First-principles data

| compound | space group | system | measured | theory | remark | K$_{0}$ [GPa] |
|---|---|---|---|---|---|---|
| alpha-CsPbI$_{3}$ | - | - | CsPbI3 (orthorhombic Pnma): bulk modulus 27.7 GPa (298 K, synchrotron XRD) | DFT-PBE | - | 15 |
| tetragonal ZrRuPdSi$_{2}$ | I$\bar{4}$m2, #119 | - | - | PET-OMat-S (machine-learned potential) | - | 174 |
| rock-salt InN | Fm-3m | - | bulk modulus 170 GPa | MACE-MPA-0 (machine-learned potential) | - | 171 |
| cubic HfO$_{2}$ | Fm$\bar{3}$m, #225 | - | HfO2 (PbCl2 type, Pnma): bulk modulus 340 GPa | DFT-PBEsol | - | 272 |
| cubic MgAg$_{2}$In | Fm$\bar{3}$m, #225 | - | - | PET-OMat-S (machine-learned potential) | - | 69 |
| rhombohedral ordered Hg$_{0.4}$Cd$_{0.6}$S$_{0.8}$Se$_{0.2}$ | R3m, #160 | - | - | Stillinger-Weber (force field) | - | 61 |
| fcc Cu | - | - | bulk modulus 140 GPa (293 K, soft) | DFT (LDA) | - | 202 |
| MgTiInC | P-6m2 | - | - | SevenNet-l3i5 (machine-learned potential) | - | 70 |
| tetragonal Ge | I4/mmm, #139 | - | Ge (diamond, Fd-3m): bulk modulus 75 GPa (single crystal, adiabatic) | MACE-MPA-0+D3(BJ) (machine-learned potential) | - | 62 |
| hexagonal GaP | P6$_{3}$mc, #186 | fixed InP cell | unstrained GaP (zincblende, F-43m): bulk modulus 88.2 GPa (ultrasonic) | r²SCAN+D3(BJ) | - | 26 |
| Mo3Ni | Pm-3m | - | - | PET-OMat-S (machine-learned potential) | - | 219 |
| tetragonal Mn$_{4}$CoNi$_{5}$ | P4/mmm, #123 | - | - | PET-OMat-S (machine-learned potential) | doubtful: it relaxed to a cell whose proportions differ from the given one's by over 8% | 145 |
| monoclinic ordered In$_{0.6}$Al$_{0.4}$As | Cm, #8 | - | - | MACE-MPA-0+D3(BJ) (machine-learned potential) | - | 66 |
| In3P2As | Imm2 | - | - | GFN1-xTB (tight binding) | - | 62 |
| orthorhombic YIn$_{2}$N$_{3}$ | Immm, #71 | - | - | DFT-PBE | - | 155 |
| tetragonal ZrAlC$_{2}$ | P4/mmm, #123 | - | - | PET-OMAD-S (machine-learned potential) | - | 195 |